Calculated properties

r²SCAN run on hexagonal diamond elemental silicon finished: average volume per atom = 20.1 Å³ per atom [experiment: Si (Fd-3m): volume 20.02 Å³/atom (298 K, diffraction)]
PBE run on AlBNP [#156], +2.4% (0001) biaxial strain finished: average volume per atom = 12.1 Å³ per atom
PBE+D3(BJ) run on rutile SnO2 [P42/mnm], +4.5% biaxial strain in the (001) plane finished: average volume per atom = 13.1 Å³ per atom [experiment: unstrained SnO2 (P42/mnm): volume 11.91 Å³/atom (diffraction)]
PBEsol run on blue gold (AuIn2), at p = 1 GPa finished: average volume per atom = 22.8 Å³ per atom [experiment: AuIn2 (Fm-3m) at ambient pressure: volume 22.91 Å³/atom (diffraction)]
PET-OMAD-S+D3(BJ) (machine-learned potential) run on wurtzite GeC [P63mc], at 4.5 GPa finished: average volume per atom = 11.4 Å³ per atom
rSCAN run on antifluorite disodium telluride finished: average volume per atom = 32.4 Å³ per atom [experiment: volume 32.60 Å³/atom (diffraction)]
SevenNet-0 (machine-learned potential) run on V3HfCN3 [#99] finished: average volume per atom = 9.8 Å³ per atom
PBEsol+D3(BJ) run on ZnCdTe2 [#115] finished: average volume per atom = 29.6 Å³ per atom
PBEsol run on B2PSb [R3m], +2% biaxial strain in the (0001) plane finished: average volume per atom = 15.1 Å³ per atom
SevenNet-l3i5 (machine-learned potential) run on WTaC [#160] finished: average volume per atom = 13.5 Å³ per atom
EAM (force field) run on hexagonal close-packed zirconium finished: average volume per atom = 23.4 Å³ per atom [experiment: volume 23.28 Å³/atom (diffraction)]
PBE run on C15 HfW2 [#227] finished: average volume per atom = 18.4 Å³ per atom [experiment: volume 18.28 Å³/atom (diffraction)]